First-principles data

Q: What does r2SCAN give for B5N2P2As (I-4m2) (-3% strain applied along the [001] axis)?
A: The strain energy is 11.30 meV atom⁻¹ and the σ_uniaxial (tensile > 0) is -12.15 GPa.

Q: What does HSE06 give for TiGeO4 (I-4m2) (under biaxial strain of +2% in the (001) plane, other dimensions fixed)?
A: The calculated E_gap is 3.95 eV.

Task: estimate the EAM (force field) result for Mo3Ni2 (C2/m).
Answer: V/N 14.3 Å³/atom

Task: estimate the PBEsol result for KBaAs (P6_3/mmc).
Answer: Debye temperature Θ_D from the average sound velocity 206.0 K

Task: estimate the RPA@r²SCAN result for TiTaNiAu (P4mm).
Answer: ΔH_f -0.31 eV/atom

Task: estimate the optB88-vdW result for Hf2Sn (Cmmm).
Answer: softest optical mode frequency at q = 0 (negative if unstable) 73.27 1/cm

Q: What does PBEsol give for ordered Ba0.5Sr0.5Cl2 (R-3m) (remark: doubtful)?
A: The m_e* is 0.38 m_0.

Q: What does HSE06 give for vacancy-ordered double perovskite Rb2SeBr6?
A: The calculated E_gap is 2.67 eV.

Task: estimate the LDA result for CsMg4PAs2 (P4/mmm) (at p = 3 GPa).
Answer: softest optical mode frequency at q = 0 (negative if unstable) 65.60 1/cm

Q: What does r²SCAN+rVV10 give for In3P2Sb (I-4m2)?
A: The V/N is 28.3 Å³/atom.

Task: estimate the r2SCAN result for γ-trisilicon tetranitride (+2.4% strain applied along the [001] axis) (remark: without LO-TO splitting).
Answer: highest optical phonon frequency at Γ 966 1/cm
Experimentally, unstrained Si3N4 (P63/m) has a highest zone-centre phonon of 1047 cm⁻¹ (Raman).

Task: estimate the HLE17 result for RbInSbH (P3m1).
Answer: m_e* 0.09 m_0

Task: estimate the HSE06 result for TaZrV2N4 (Pmm2).
Answer: ΔH_f -1.24 eV/atom

Task: estimate the HSE06 result for NiGaO3 (P6_3/mmc) ((11-20) plane strained biaxially by +1%).
Answer: net spin moment 0.20 μ_B/atom

Q: What does HSE06 give for Na2SrSiO4 (I-42m)?
A: The calculated E_gap is 5.58 eV.

Task: estimate the PET-OMAD-S (machine-learned potential) result for ordered In0.25Al0.75Sb (I-42m) ((100) plane strained biaxially by -2%).
Answer: V/N 29.7 Å³/atom

Q: What does PBEsol give for Ru2NiCu (R-3m)?
A: The Debye temperature Θ_D from the average sound velocity is 464.8 K.

Q: What does LDA give for LiTiRhPb (F-43m) (remark: doubtful)?
A: The harmonic mean of the directional hole effective masses is 1.043 m_0.

Task: estimate the r²SCAN0 result for Mg4Se3O (P-43m) (in the unit cell of Mg4Te3O).
Answer: calculated E_gap 2.58 eV

Q: What does LDA give for RbCa2BO3Br2 (R32)?
A: The softest optical mode frequency at q = 0 (negative if unstable) is 10.97 1/cm.

Task: estimate the PBEsol result for Zr3Nb5Pd2 (Amm2).
Answer: ΔH_f -0.12 eV/atom

Q: What does HSE06 give for antiperovskite Ni3InC?
A: The calculated E_gap is 0.00 eV.

Q: What does PBEsol give for SrCa2Zr3N6 (C2/m)?
A: The V/N is 13.4 Å³/atom.

Q: What does HSE06 give for Cu2ZnSiS4 (Pmn21) (at 5 GPa)?
A: The calculated E_gap is 2.94 eV.
Measurements on Cu2ZnSiS4 (orthorhombic, wurtzite-derived, Pmn21) at ambient pressure find a band gap of 2.94 eV.

Q: What does HSE06 give for Sr2OIBr (Ima2) (+0.75% biaxial strain in the (100) plane)?
A: The calculated lowest direct band-gap energy E_dir is 4.652 eV, the strain energy is 0.408 meV atom⁻¹ and the average of the two in-plane principal stresses (tension taken as positive) is 0.279 GPa.

Task: estimate the PBEsol+D3 result for Cd2CuInSe4 (Cm).
Answer: calculated E_gap 0.00 eV
Measurements on Cd2CuInSe4 (alloy, F-43m) find a band gap of 1.05 eV.

Q: What does r2SCAN give for CaSiSeO6 (P312)?
A: The softest optical mode frequency at q = 0 (negative if unstable) is 193.7 1/cm, the ⟨ε_∞⟩ is 3.296, the polarization-averaged long-wavelength refractive index is 1.816 and the birefringence Δn (n_e − n_o) is -0.156.

Task: estimate the PBEsol result for thallium indium sulfide-II.
Answer: ΔH_f -0.54 eV/atom

Q: What does PBEsol give for chalcopyrite copper aluminum sulfide?
A: The softest optical mode frequency at q = 0 (negative if unstable) is 80.85 1/cm.

Task: estimate the PET-OMat-S (machine-learned potential) result for InAu2Sb (R-3m) (+2.4% [1-100] uniaxial strain, lateral dimensions fixed) (remark: doubtful: it relaxed to a cell whose proportions differ from the given one's by over 8%; without LO-TO splitting).
Answer: highest optical phonon frequency at Γ 95 1/cm

Task: estimate the HSE06 result for CaCuPtSi2 (I-4m2) ((001) plane strained biaxially by +1.2%) (remark: without LO-TO splitting).
Answer: highest optical phonon frequency at Γ 391 1/cm

Task: estimate the rVV10 result for ordered Sc2P0.5As0.5Bi (P2/m).
Answer: electronic density of states near the Fermi level (within about 0.2 eV) 0.358 states/eV per atom